Simulation summary

| Crystal | Symmetry | Case | Method | Mean atomic volume [Å³/atom] | experiment |
|---|---|---|---|---|---|
| marcasite-type OsP2 | - | under uniaxial strain of -0.8% in the [010] direction | r²SCAN | 14.7 | unstrained OsP2 (Pnnm): volume 14.45 Å³/atom (120 K, diffraction) |
| Ga3AlSb4 | Amm2 | under uniaxial strain of +2% in the [010] direction | LDA | 28.3 | - |
| Sb2V2P3Cl3 | Pmm2 | at 2 GPa | AM05 | 20.9 | - |
| Al2AsSb | R3m | +3% uniaxial strain along [11-20] | LDA | 25.9 | - |
| 2H-GaAs | - | under uniaxial strain of +1.2% in the [0001] direction | MACE-MPA-0 (machine-learned potential) | 23.9 | unstrained GaAs (F-43m): volume 22.59 Å³/atom (diffraction) |
| VW | Cmmm | +1% biaxial strain in the (001) plane | revPBE | 15.2 | - |
| HfSnO4 | R-3m | at p = 5 GPa | vdW-DF-cx | 10.9 | - |
| Zn2ScAl3O8 | R-3m | - | rigid-ion Morse (force field) | 10.0 | - |
| ScAuF4 | R-3m | - | GGA-PBE | 14.0 | - |
| defect chalcopyrite HgGa2S4 | - | - | LDA | 21.4 | volume 22.21 Å³/atom (diffraction) |
| ZrNb3Mo2N6 | P3m1 | - | GGA-PBE | 10.9 | - |
| Ge2SbAlTe5 | P3m1 | at p = 1 GPa | rev-vdW-DF2 | 27.8 | - |
| zinc-blende GaP | F-43m | - | MACE-MPA-0+D3(BJ) (machine-learned potential) | 20.2 | volume 20.24 Å³/atom (diffraction) |
| vacancy-ordered double perovskite Cs2SnCl6 | - | -3% (001) biaxial strain | GGA-PBE | 33.9 | unstrained Cs2SnCl6 (Fm-3m): volume 30.97 Å³/atom (diffraction) |
| NbWMo2Se8 | P3m1 | at 8 GPa | GFN1-xTB (tight binding) | 17.0 | - |
| Si6C5Ge | P3m1 | - | r²SCAN+rVV10 | 12.4 | - |
| TiTaW | Imma | under uniaxial strain of -3.6% in the [001] direction | SevenNet-l3i5 (machine-learned potential) | 16.9 | - |
| In4Se3S | P-6m2 | - | optB88-vdW | 30.0 | - |
| 14H-SiC | P3m1 | under uniaxial strain of +1.6% in the [11-20] direction | Tersoff (force field) | 10.2 | unstrained SiC (P3m1): volume 10.35 Å³/atom (diffraction) |
| Ga3AlAsP2Sb | Aem2 | - | PET-OMat-S (machine-learned potential) | 23.6 | - |
| MoPt | P-6m2 | - | PET-OMat-S (machine-learned potential) | 15.5 | - |
| In2Al2PAs3 | Cm | under uniaxial strain of -0.8% in the [010] direction | PET-OMAD-S (machine-learned potential) | 24.6 | - |
| Sr2BiNbO6 | P4/mmm | - | MACE-MPA-0 (machine-learned potential) | 15.6 | - |
| Zn4PtSeTe4 | P4mm | - | PW91 | 24.5 | - |
| SrInVO4 | I4mm | at p = 5 GPa | PET-OMat-S (machine-learned potential) | 12.9 | - |
| Ba2ZrPbO6 | P4/mmm | - | GGA-PBEsol | 15.1 | - |
| AgCuCoSn | F-43m | at p = 7.5 GPa | GGA-PBEsol | 14.0 | - |
| InGaAlAs3 | Imm2 | under uniaxial strain of -0.5% in the [010] direction | PET-OMat-S (machine-learned potential) | 25.5 | - |
| Hg3S2Se | P3m1 | - | LDA | 25.8 | - |
| In5GaBi6 | P-4m2 | - | GGA-PBEsol | 28.6 | - |
| AuCu5Sn6 | P-3m1 | under uniaxial strain of +1.5% in the [0001] direction | PET-OMat-S (machine-learned potential) | 20.2 | - |
| Co2Ni3Si10 | I4/mmm | - | GFN1-xTB (tight binding) | 14.3 | - |